DFT results

| crystal | symmetry | system | method | volume per atom [Å3/atom] | measured |
|---|---|---|---|---|---|
| LaCoO3 (lanthanum cobalt oxide) | R-3c, no. 167 | spin-paired calculation | r2SCAN meta-GGA | 11.0 | LaCoO3 (Pm-3m): volume = 11.15 Å³/atom (diffraction) |
| NaAl2TaN4 (sodium aluminum tantalum nitride) | R-3m, no. 166 | - | r²SCAN+rVV10 | 11.3 | - |
| MnFe2Ni | P4/mmm | - | r2SCAN meta-GGA | 12.3 | - |
| Pa-Pd-In compound PaPdIn5 | P4/mmm, no. 123 | - | r2SCAN meta-GGA | 23.5 | - |